DFT results

Ca3GeO in Imma, +0.75% uniaxial strain along [010] by HSE06 -> computed lowest direct band-gap energy E_dir 0.583 eV, E_strain 0.437 meV/atom, applied uniaxial stress (σ > 0 for tension) 0.873 GPa [experiment: Ca3GeO (Imma): optical gap = 0.8 eV (from a Tauc plot for a direct gap, at room temperature, by diffuse reflectance, on a pressed powder)]
AuAgK2Te2 in C2/m by HSE06 -> computed lowest direct band-gap energy E_dir 2.953 eV, hole conductivity effective mass (directional harmonic mean) 0.710 mₑ
α-PbO2-type GeO2 in Pbcn, -3% biaxial strain in the (010) plane by r2SCANh -> computed lowest direct band-gap energy E_dir 4.231 eV [experiment: unstrained GeO2 (rutile, P42/mnm): optical gap = 5.35 eV (direct-allowed transition)]
Rb2Au6SnGe in R3m by r2SCAN-L (remark: doubtful: the gap is so narrow that the bands may be crossed or inverted) -> computed lowest direct band-gap energy E_dir 0.220 eV
Sc2VAsO8 in Amm2, +2.25% biaxial strain in the (001) plane by evGW0@r2SCAN -> computed lowest direct band-gap energy E_dir 6.280 eV, median optical excitation energy 10.77 eV
C18H12P4 in P-1, at 1 GPa by r2SCAN0 -> computed lowest direct band-gap energy E_dir 1.919 eV
TeSeO4 in Ima2, -4.5% equibiaxial strain in (100), other strain components zero by DD-r2SCANH -> computed lowest direct band-gap energy E_dir 4.592 eV
RuAsSe in P21, +3% biaxial strain in the (001) plane, other dimensions held by r2SCAN-L -> computed lowest direct band-gap energy E_dir 0.988 eV